1. ordered As2S1.5Te1.5 in Cm: B3LYP theoretical smallest valence-to-conduction band gap at the same k-point 1.354 eV
2. Sc2Ba2O5 in Pbam, P = 2 GPa: DFT-HSE06 theoretical smallest valence-to-conduction band gap at the same k-point 4.399 eV, median optical excitation energy 10.24 eV
3. wurtzite-stannite Cu2MgSiS4, (001) in-plane biaxial strain of -1%: DFT (LDA) theoretical smallest valence-to-conduction band gap at the same k-point 1.560 eV [experimental value: unstrained Cu2MgSiS4 (Pmn21): band gap = 3.2 eV (powder, UV/Vis/NIR diffuse reflectance)]
4. HfSn2Cl8 in C2/m: vdW-DF2 theoretical smallest valence-to-conduction band gap at the same k-point 2.947 eV
5. PbHfO3 in I4/mcm: DFT-r2SCAN theoretical smallest valence-to-conduction band gap at the same k-point 2.790 eV [experimental value: PbHfO3 (perovskite, Pbam): band gap = 3.4 eV (optical measurement)]
6. cubic lanthanum oxide: DFT-HSE06 theoretical smallest valence-to-conduction band gap at the same k-point 5.127 eV [experimental value: La2O3 (C-form, Ia-3): optical gap = 5.6 eV (film, onset of strong absorption, UV absorption edge)]
7. Sn2Cd2MgS5 in R-3m, keeping the MgCd2Sn2Se5 lattice: DFT-r2SCAN theoretical smallest valence-to-conduction band gap at the same k-point 0.964 eV
8. Ruddlesden-Popper strontium orthotitanate: HSE03 theoretical smallest valence-to-conduction band gap at the same k-point 3.354 eV
9. TiHfYKO6 in F-43m, P = 4 GPa: DFT-r2SCAN theoretical smallest valence-to-conduction band gap at the same k-point 2.796 eV
10. Al3In2As3P2 in Imm2: TPSSh theoretical smallest valence-to-conduction band gap at the same k-point 1.828 eV
11. PdAgCsSe2 in Imm2, keeping the CsKPdSe2 lattice: DFT-HSE06 theoretical smallest valence-to-conduction band gap at the same k-point 0.954 eV
12. AgYSe2 in C2/m, (100) in-plane biaxial strain of -3%: DFT (LDA) theoretical smallest valence-to-conduction band gap at the same k-point 1.307 eV
13. Ca5SrTe6 in C2/m: DFT-HSE06 theoretical smallest valence-to-conduction band gap at the same k-point 3.077 eV, harmonic average of the effective mass of holes over crystal directions 0.335 m_0
14. CdMgSeTe in R3m: DD-RSH-CAM theoretical smallest valence-to-conduction band gap at the same k-point 2.067 eV
15. CdCa3S4 in Pmmm: GW (G0W0@r2SCAN) theoretical smallest valence-to-conduction band gap at the same k-point 3.748 eV, median optical excitation energy 7.543 eV
16. Sr2P2O2Se3 in C2/m: B1WC theoretical smallest valence-to-conduction band gap at the same k-point 1.647 eV
17. LiH2I in P2_1/m, (001) in-plane biaxial strain of +0.75%: HSE06+D3(BJ) theoretical smallest valence-to-conduction band gap at the same k-point 5.841 eV
18. stannite Cu2ZnGeSe4 in I-42m, at 0.5 GPa: MS2 (remark: doubtful: the gap is so narrow that the bands may be crossed or inverted) theoretical smallest valence-to-conduction band gap at the same k-point 0.047 eV [experimental value: Cu2ZnGeSe4 (I-4) at ambient pressure: band gap = 1.38 eV (powder, diffuse reflectance)]
19. CH3F in P2_1/c: HISS+SOC theoretical smallest valence-to-conduction band gap at the same k-point 10.03 eV
20. GaInB2As4 in Cm, P = 10 GPa: r2SCANh theoretical smallest valence-to-conduction band gap at the same k-point 1.027 eV, median optical excitation energy 5.261 eV
21. zinc sulfide in P6_3/mmc: HSE12 theoretical smallest valence-to-conduction band gap at the same k-point 3.406 eV, median optical excitation energy 7.758 eV [experimental value: ZnS (zincblende, F-43m): band gap = 3.8 eV (direct)]
22. Zr2SnSrO6 in R3, P = 4 GPa: DFT-PBEsol theoretical smallest valence-to-conduction band gap at the same k-point 2.897 eV
23. CdHg4S3Te2 in Imm2: DFT-HSE06 theoretical smallest valence-to-conduction band gap at the same k-point 0.272 eV
24. Hg2Zn3STe4 in R3m: HISS theoretical smallest valence-to-conduction band gap at the same k-point 0.920 eV, harmonic average of the effective mass of holes over crystal directions 0.207 m_0
25. C5H5NTe3 in P-1, (001) in-plane biaxial strain of -1.2%: HSE06+D3(BJ) theoretical smallest valence-to-conduction band gap at the same k-point 0.914 eV
26. GaCsTe2 in Ama2, shear strain of +2.25% between the [100] and [001] directions: MN12-SX theoretical smallest valence-to-conduction band gap at the same k-point 2.018 eV
27. SnCN2 in P6_3/mmc: DFT-HSE06 (remark: doubtful) theoretical smallest valence-to-conduction band gap at the same k-point 2.206 eV
28. lead orthosilicate in Pnma, P = 2.5 GPa: mTASK theoretical smallest valence-to-conduction band gap at the same k-point 4.877 eV
29. Sc2H2ClBr3 in P3m1: DFT (LDA) theoretical smallest valence-to-conduction band gap at the same k-point 2.647 eV
30. Ti2Al2O7 in C2/c, P = 3 GPa: DFT-HSE06 theoretical smallest valence-to-conduction band gap at the same k-point 5.355 eV
31. MgCaS2 in Pmmn: DFT-PBEsol theoretical smallest valence-to-conduction band gap at the same k-point 1.775 eV
32. C6H4ClNO2 in P1, at 2 GPa: rVV10 theoretical smallest valence-to-conduction band gap at the same k-point 3.162 eV